Calculations on AgCrTeF2 (space group P4/mmm) (spins up-up-down) with SCAN+rVV10 yield a magnetic moment of 0.23 μB per atom.
With DFT-LDA, we obtain for CaZn2Si2 (space group I4/mmm, No. 139) (remark: doubtful: it includes the strain energy of another functional's geometry) an enthalpy of formation of -0.33 eV per atom.
Calculations on C10H24Cu2N4O8 (space group P-1, No. 2) (under 0.5 GPa pressure) with SCAN+rVV10 (remark: not the ground state) yield a magnetic moment of 0.04 μB per atom.
Calculations on TaCrIr6 (space group P4/mmm, No. 123) with GGA-PBEsol yield an atomic volume of 14.1 A^3/atom.
With rVV10, we obtain for C7H3F2N (space group P21/m, No. 11) (under 1 GPa pressure) a m_e* of 2.10 m_e.
With PET-OMat-S (machine-learned potential), we obtain for Li8Zn (space group I4/mmm, No. 139) an atomic volume of 18.3 A^3/atom.
Calculations on Ti2Nb2CrN5 (space group R3m) with r²SCAN yield a calculated VBM–CBM gap of 0.00 eV.
With HSE, we obtain for HfIrSi5 (space group P4/mmm, No. 123) an atomic volume of 15.5 A^3/atom.
Calculations on Ba3In2As2P2 (space group Cm, No. 8) (under biaxial strain of +1.5% in the (001) plane, other dimensions fixed) with SOGGA yield a calculated VBM–CBM gap of 0.00 eV.
With r²SCAN, we obtain for MoZr2N (space group Immm, No. 71) an enthalpy of formation of -0.74 eV per atom.
Calculations on Ga4Al2P3As3 (space group Pm, No. 6) (under uniaxial strain of +3.6% in the [100] direction) with PET-OMat-S (machine-learned potential) yield an atomic volume of 22.7 A^3/atom.
With r2SCAN+SOC, we obtain for Sc2AsTe (space group R-3m, No. 166) (uniaxially strained by +3% along [11-20], zero transverse strain) a density of states within about 0.2 eV of the Fermi energy of 0.499 states/eV per atom and an average electron speed at the Fermi level of 4.377 10⁵ m/s.
With r2SCAN+rVV10, we obtain for Hf3SSe3Te2 (space group Cm, No. 8) (+1.6% (100) biaxial strain) a calculated VBM–CBM gap of 0.30 eV.
With v2-sregTM, we obtain for ScAl3BN5 (space group Cm, No. 8) a harmonic mean of the directional hole effective masses of 1.657 m_e.
Calculations on Fe2Co5Ni (space group I4/mmm, No. 139) with PET-OMat-S (machine-learned potential) yield a softest optical mode frequency at q = 0 (negative if unstable) of 111.1 cm^-1.
With rev-vdW-DF2, we obtain for Bi6Se4S2Te3 (space group C2/m, No. 12) a m_e* of 0.13 m_e.
Calculations on NaGeBiTe3 (space group P3m1, No. 156) (under uniaxial strain of -1% in the [0001] direction) with HSE yield a m_e* of 0.18 m_e.
Calculations on AuCuBr6 (space group R-3) (-1% biaxial strain in the (0001) plane) with GAM yield an E_strain of 0.450 meV per atom and an average in-plane stress (tensile positive) of -0.131 GPa.
Calculations on CoNi4Ru2Si4 (space group P3m1, No. 156) with GGA-PBEsol yield an atomic volume of 11.9 A^3/atom.
With GGA-PBEsol, we obtain for Ba2CdPb7 (space group P-4m2) an atomic volume of 34.3 A^3/atom.
Calculations on TaHfW2 (space group Fm-3m, No. 225) (in the TaNbW2 lattice) with HSEsol yield a density of states within about 0.2 eV of the Fermi energy of 0.850 states/eV per atom and an average electron speed at the Fermi level of 7.322 10⁵ m/s.
With rev-vdW-DF2, we obtain for Nb2CSe2 (space group R-3m) an atomic volume of 17.4 A^3/atom.
Experimentally, GaSe (P63/mmc) has a volume of 24.13 Å³/atom (diffraction). With SevenNet-0+D3(BJ) (machine-learned potential), we obtain for 2H beta-GaSe an atomic volume of 24.8 A^3/atom.
With optB88-vdW, we obtain for SO3 (space group P21/c, No. 14) (+2.25% [001]/[010] shear strain) a harmonic mean of the directional hole effective masses of 3.422 m_e.
With GGA-PBEsol, we obtain for In3Ga2N3Sb2 (space group Imm2, No. 44) a density of states within about 0.2 eV of the Fermi energy of 0.191 states/eV per atom.
With r²SCAN, we obtain for NbMoS4 (space group P-3m1) (on the lattice of NbMoSe4) a density of states within about 0.4 eV of the Fermi energy of 0.383 states/eV per atom.
Calculations on Cu2CdSnSe4 (space group C2, No. 5) with r2SCAN+rVV10 yield an optical reflectivity at a wavelength of 589 nm of 41.77 %, an optical constant n at 589 nm of 2.697, an extinction coefficient κ (λ = 589 nm) of 2.204, an optical constant n at 193 nm of 1.346 and an extinction coefficient κ (λ = 193 nm) of 1.980.
Calculations on Na2LaYS4 (space group P2/m, No. 10) with DFT-LDA yield a calculated lowest direct band-gap energy E_dir of 2.275 eV.
With PBEsol+D3(BJ), we obtain for KMgBiI6 (space group P312, No. 149) (under 3 GPa pressure) an atomic volume of 35.0 A^3/atom.
With HSE, we obtain for CsLiFeS2 (space group Cmme, No. 67) (120° spiral magnetic order) a magnetic moment of 0.00 μB per atom.
Calculations on Sc3PSe2 (space group C2/c, No. 15) (in the Sc3PS2 lattice) with r²SCAN yield a ⟨d_NN⟩ of 2.573 Å and an average nearest-neighbor distance at the 6-coordinate Se site of 2.671 Å.
With LAK, we obtain for Pb3WO6 (space group Fm-3m, No. 225) a calculated lowest direct band-gap energy E_dir of 0.932 eV.